{"formula": "ZnMnCrTe3", "sg": "R3m", "xc": "r²SCAN+rVV10", "formation energy [eV/atom]": -0.37}
{"formula": "Bi1 F7 Ru1", "sg": "P212121", "xc": "r²SCAN+rVV10", "formation energy [eV/atom]": -2.28}
{"formula": "Cu2 Mo2 Te5", "sg": "P21/c", "xc": "r²SCAN+rVV10", "formation energy [eV/atom]": -0.19}
{"formula": "Lu2 Mg1 N1 O5 Ta1", "sg": "P21", "xc": "r²SCANh", "formation energy [eV/atom]": -3.16}
{"formula": "Al2 O5 Si1", "sg": "C2", "measured": "Al2 O5 Si1 (Pnma): formation enthalpy -2590 kJ/mol (298.15 K, solution calorimetry and heat capacities)", "xc": "r²SCAN", "formation energy [eV/atom]": -2.96}
{"formula": "MgPdV2O6", "sg": "P1", "xc": "r²SCAN+U", "formation energy [eV/atom]": -2.19}
{"formula": "Ge1 Sb2 Se6", "sg": "P2", "case": "spin-unpolarized", "xc": "r²SCAN+rVV10", "formation energy [eV/atom]": -0.21}
{"formula": "NbVO4F2", "sg": "Pna21", "xc": "r²SCAN+rVV10", "formation energy [eV/atom]": -2.88}